DFT results

Crystal & Space group & Theory & Result & observed \\
\hline
NaCl-type tin monotelluride & - & revPBE+D3 & lattice constant a 6.267 Å & a = 6.327 Å (NaCl type, 300 K, Sn-saturated) \\
rocksalt titanium(III) nitride & Fm-3m & r²SCAN-L & lattice constant a 4.236 Å & a = 4.24 Å \\
cubic CaZrO3 & Pm-3m & DFT (LDA) & lattice constant a 4.064 Å & a = 4.02 Å (diffraction) \\
orthorhombic Ca10Ge16B6O51 & Pba2 & DFT (LDA) & lattice constant a 14.920 Å; lattice constant b 26.035 Å; lattice constant c 4.676 Å & - \\
monoclinic Bi3O4Cl & C2/c & DFT-r2SCAN & lattice constant a 19.452 Å; lattice constant b 5.692 Å; lattice constant c 5.730 Å; cell angle β 105.69 degrees & - \\
tetragonal HfAu2 & I4/mmm & revTPSS & lattice constant a 3.514 Å; lattice constant c 8.707 Å & a = 3.527, c = 8.663 Å (MoSi2 type) \\
orthorhombic Ba4B11O20F & Cmc2_1 & B3LYP & lattice constant a 19.036 Å; lattice constant b 10.898 Å; lattice constant c 8.756 Å & a = 18.811, b = 10.715, c = 8.603 Å (296 K, diffraction, on the paper's own axes) \\
zero-dimensional perovskite tetracesium lead hexabromide & R-3c & PBE+D3 & lattice constant a 13.729 Å; lattice constant c 17.326 Å & a = 13.73, c = 17.32 Å (diffraction) \\
rhombohedral lithium nitrate & R-3c & vdW-DF-cx & lattice constant a 4.715 Å; lattice constant c 15.046 Å & a = 4.692, c = 15.22 Å \\
α-moly disilicide & I4/mmm & DFT-HSE06 & lattice constant a 3.191 Å; lattice constant c 7.800 Å & a = 3.206, c = 7.845 Å (α, tetragonal) \\
δ-tantalum(III) nitride & - & DFT-PBE & lattice constant a 4.418 Å & a = 4.336 Å (δ, fcc) \\
β-alumina (NaAl11O17) & - & DFT-r2SCAN & lattice constant a 5.595 Å; lattice constant c 22.583 Å & a = 5.59, c = 22.53 Å (β-Al2O3) \\